Within PBE, W3Ge2Si4 (C2/m) is found to have a wavenumber of the lowest-lying optical phonon at the Brillouin zone centre (negative if imaginary) of 143.1 cm^-1.

Within PBEsol, the (010) surface of TiSi (Cmmm) (4.2 Å film) is found to have a workfunction of 3.44 eV.

Ga2AlP3 (P3m1) was studied in HSE06, where its theoretical max. energy gap near EF equals 2.226 eV and its theoretical E_gap (HOMO-LUMO) equals 2.226 eV.

AlBSb2 (R3m) was studied in r2SCAN+rVV10, where its density of electronic states g(E) within roughly 0.2 eV on either side of the Fermi level equals 0.022 states/eV per atom.

Within PBE, the Cu2InAl3(110) surface (Fmm2) (8.7 Å thick) is found to have a surface energy σ of 0.85 J/m^2.

Within MACE-MPA-0 (machine-learned potential), Cs2Se3 (Cmc21) is found to have a ΔHf of -0.85 eV atom⁻¹.

Ru2CoPtSi8 (P2/m) was studied in PBE, where its ΔHf equals -0.36 eV atom⁻¹.

the β-Sn3N4(0001) surface (6.9 Å thick) was studied in PBEsol (remark: doubtful: the cells may differ in a second way, such as a distortion that only some of them made, so their differences needn't come from the stated change), where its IP equals 5.28 eV. Experimentally, Sn3N4 (Fd-3m) has an ionisation energy of 5.9 eV (film).

Within PBEsol, Ge2HfSi3N8 (Pm) is found to have a mean atomic volume of 12.1 Å³ per atom.

S at the C position in Ti4CN3 (Pm-3m) (1-in-4 replacement) was studied in PBEsol (remark: doubtful), where its ΔE_sub equals 0.96 eV.

A slab model of the (001) surface of ThN (with a thickness of about 13 Å) was studied in PBEsol, where its lattice parameter a equals 3.623 Å, its average nearest-neighbour interatomic distance equals 2.486 Å and its thickness d from the bottommost to the topmost atom equals 10.14 Å.

MoGeSi (I4mm) was studied in PBEsol, where its lattice parameter a equals 3.246 Å and its length of lattice vector c equals 8.011 Å.